{"compound": "KBa2Te3", "space_group": "C2/m", "method": "HSE06 hybrid DFT", "theoretical bandgap energy [eV]": 1.7}
{"compound": "monoclinic NbFeLi3O5", "space_group": "C2/c", "method": "r2SCAN+U", "minimum of the donor d character at the valence band edge and the acceptor d character at the conduction band edge [%]": 68}
{"compound": "orthorhombic PdNbCu3S4", "space_group": "I222", "method": "HSE06 hybrid DFT", "theoretical minimum direct band gap [eV]": 1.82}
{"compound": "Fe2InO4", "space_group": "P1", "method": "r2SCAN+U", "ΔEf [eV atom⁻¹]": -1.7}
{"compound": "Nb2Mo2O11", "space_group": "Imm2", "method": "r2SCAN meta-GGA", "density [g/cm^3]": 4.57, "energy relative to competing phases [meV/atom]": 31, "cohesive energy of the solid [eV atom⁻¹]": 6.12}
{"compound": "NiBe2B3", "space_group": "P21/m", "method": "r2SCAN meta-GGA", "theoretical bandgap energy [eV]": 0.0}
{"compound": "tetragonal Ni2NaRbF6", "space_group": "P4mm", "method": "r2SCAN+U", "ΔEf [eV atom⁻¹]": -2.6}
{"compound": "tetragonal Pt2BaGe2", "space_group": "I4/mmm", "method": "r2SCAN meta-GGA", "density [g/cm^3]": 9.91, "cohesive energy of the solid [eV atom⁻¹]": 5.00, "density of states at the Fermi level [per eV per atom]": 0.49}
{"compound": "Co2CuGe2", "space_group": "Pmma", "method": "r2SCAN meta-GGA", "r²SCAN-calculated μ_0M_s [T]": 0.16}
{"compound": "double perovskite Ba2YSbO6", "space_group": "Fm-3m", "method": "r2SCAN meta-GGA", "ΔEf [eV atom⁻¹]": -3.0}
{"compound": "tetragonal Ru2SrKO6", "space_group": "I4/mmm", "method": "r2SCAN meta-GGA", "mean atomic volume [A^3/atom]": 12}
{"compound": "Li2OsVO6", "space_group": "R3", "method": "r2SCAN meta-GGA", "density [g/cm^3]": 6.14, "energy relative to competing phases [meV/atom]": 68, "cohesive energy of the solid [eV atom⁻¹]": 5.27}
{"compound": "chalcopyrite InCuS2", "space_group": "I-42d", "method": "HSE06 hybrid DFT", "ΔEf [eV atom⁻¹]": -0.6, "experiment": "formation enthalpy -221.7 kJ/mol"}
{"compound": "BaMo6S8", "space_group": "R-3", "method": "DFT (PBEsol)", "density [g/cm^3]": 5.71, "density of states at the Fermi level [per eV per atom]": 0.65}
{"compound": "rhombohedral Cr2CuNaSe4", "space_group": "R3m", "system": "element: Cu", "method": "r2SCAN+rVV10", "average Cu binding energy [eV atom⁻¹]": 0.51, "volume change upon copper uptake relative to the copper-free structure [%]": 8.0, "decomposition energy after full copper extraction (negative if stable) [meV/atom]": 49, "average binding energy Eb of copper [eV]": 0.51, "energy above hull (E_hull) of the Cu-free host framework [meV/atom]": 49}
{"compound": "MnNi6In", "space_group": "P-6m2", "method": "r2SCAN meta-GGA", "density [g/cm^3]": 9.03, "energy relative to competing phases [meV/atom]": 81, "cohesive energy of the solid [eV atom⁻¹]": 4.27, "density of states at the Fermi level [per eV per atom]": 0.76}